When NaMn4O8 (R-3m) is calculated with PBE, the maximum site-projected spin moment is 2.694 μ_B.

We ran LDA on ordered Mg0.4Cd0.2Hg0.4Se (I-4m2) (constrained to the Mg2CdHg2S5 lattice) and found that its mh* (harmonic average over directions) is 0.195 mₑ.

We ran WC on LiSbS2 (P4/mmm) and found that its formation energy is -0.70 eV per atom.

When intermetallic AgAu3Cu2Sn2 (Pm) ((001) biaxial strain, ε∥ = +3%, ε⊥ = 0) is calculated with PBE, the mean nearest-neighbor separation is 2.750 Å, the distance from silver to the closest atom in its first coordination shell is 2.796 Å and the maximum distance from Ag to its first-shell neighbors is 3.100 Å.

We ran SevenNet-0 (machine-learned potential) on CaTiO2Te (P3m1) (+2.25% shear deformation between [0001] and [1-100]) and found that its E_strain is 1.003 meV atom⁻¹ and its shear stress τ is 0.844 GPa.

We ran PBE on CuS (copper sulfide) (P42/mmc) (external pressure of 5 GPa) and found that its a is 3.394 Å, its c-axis lattice parameter is 5.994 Å, its crystal density is 4.599 g cm⁻³, its mean nearest-neighbor separation is 2.264 Å, its distance from copper to the closest atom in its first coordination shell is 2.264 Å and its maximum distance from Cu to its first-shell neighbors is 2.264 Å. Experiment gives CuS (hexagonal, P63/mmc) at ambient pressure a density of 4.6 g/cm³ (298 K).

We ran PBE on TaNbO5 (tantalum niobium oxide) (I4mm) and found that its formation energy is -2.72 eV per atom.

We ran PBE on CrNbF6 (chromium niobium fluoride) (I4/mmm) and found that its maximum site-projected spin moment is 3.628 μ_B.

We ran GLLB-SC on InGaO3 (indium gallium oxide) (R3c) (under biaxial strain of -1.5% in the (11-20) plane) and found that its me* is 0.23 mₑ.

When ZrGeO4 (I-4m2) (under biaxial strain of +4.5% in the (110) plane) is calculated with HSEsol, the calculated minimum direct band gap is 4.503 eV.

When ordered Ba0.5Sr0.5MnO3 (P-6m2) (+2.4% strain applied along the [1-100] axis) is calculated with PBE0 (remark: not the ground state), the maximum site-projected spin moment is 2.930 μ_B.

We ran r2SCAN on ordered SnZr0.5Ti0.5O3 (Pmm2) (remark: doubtful: it includes the strain energy of another functional's geometry) and found that its formation energy is -2.57 eV per atom.

When M'-type YTaO4 (external pressure of 5 GPa) is calculated with PBE0@PBE, the calculated minimum direct band gap is 7.069 eV. Experimentally, YTaO4 (C2/c) at ambient pressure has a band gap of 5.0 eV (transmittance).

We ran LDA on Ag2In (P63/mmc) and found that its near-Fermi-level density of states (DOS, window half-width ≈ 0.2 eV) is 0.266 states/eV per atom.

We ran PBE on Nb3HfO8 (niobium hafnium oxide) (Imm2) (remark: doubtful: it includes the strain energy of another functional's geometry) and found that its formation energy is -2.68 eV per atom.

When cubic Na2S is calculated with PBEsol, the polycrystalline shear modulus in the Voigt-Reuss-Hill approximation is 18.30 GPa, the Young's modulus E in the Hill approximation is 45.46 GPa, the second-order elastic constant C44 is 17.58 GPa, the transverse elastic wave velocity in the polycrystal is 3.118 km/s and the elastic Debye temperature θD is 362.3 K. In the lab, it shows a C44 of 21.3 GPa (antifluorite).

We ran PET-OMat-S (machine-learned potential) on intermetallic Cd3Y2In3 (P-6m2) and found that its volume per atom is 27.9 Å³/atom.

When PbCdS2 (lead cadmium sulfide) (R-3m) is calculated with PBE, the calculated minimum direct band gap is 1.043 eV.

When PbSrTi2O6 (P4mm) is calculated with PBE (remark: without LO-TO splitting), the highest Γ-point phonon frequency is 773 cm-1.

We ran LDA on MnNiP2S6 (C2) ((001) biaxial strain, ε∥ = -3.6%, ε⊥ = 0) and found that its magnetic moment per atom is 0.30 Bohr magnetons per atom.

When 2H-WSe2 (P63/mmc) (+1.2% biaxial strain in the (0001) plane) is calculated with PET-OMAD-S+D3(BJ) (machine-learned potential), the E_strain is 4.310 meV atom⁻¹ and the mean in-plane stress σ∥ (positive = tensile) is 2.992 GPa.

When BaCl2 (Pnma) (-2.25% biaxial strain in the (100) plane, other dimensions held) is calculated with rSCAN (remark: doubtful), the mh* (harmonic average over directions) is 1.248 mₑ.

We ran PBE+U on RbVOF4 (Pnma) and found that its magnetic moment per atom is 0.00 Bohr magnetons per atom.

When HfTi2S5Se (P3m1) is calculated with PBE (remark: doubtful), the near-Fermi-level density of states (DOS, window half-width ≈ 0.2 eV) is 0.115 states/eV per atom.

We ran PBE on a sheet of TlI (+0.5% biaxial strain in its plane) (remark: without LO-TO splitting) and found that its highest Γ-point phonon frequency is 83 cm-1.

When omega-phase Ti is calculated with r2SCAN, the near-Fermi-level density of states (DOS, window half-width ≈ 0.2 eV) is 0.756 states/eV per atom.

When PtCu (R-3m) is calculated with AM05, the near-Fermi-level density of states (DOS, window half-width ≈ 0.2 eV) is 0.576 states/eV per atom and the mean Fermi speed is 5.889 10⁵ m/s.

We ran PBE on a 2D sheet of Sn3S4Se2 (in-plane εxx = εyy = +1%) (remark: doubtful) and found that its E_vac − E_VBM is 6.06 eV.

We ran PBEsol on Ge2HfN4 (Cc) and found that its bulk modulus K is 156 GPa.

We ran PET-OMat-S (machine-learned potential) on Mn3FeSi4 (manganese iron silicide) (R3) and found that its volume per atom is 11.4 Å³/atom.

When Pb2SnTiO6 (lead tin titanium oxide) (Fm-3m) is calculated with r2SCAN (remark: doubtful: it includes the strain energy of another functional's geometry), the formation energy is -2.07 eV per atom.

We ran PBEsol on Ni2GeSi (Pmn21) and found that its near-Fermi-level density of states (DOS, window half-width ≈ 0.2 eV) is 0.259 states/eV per atom.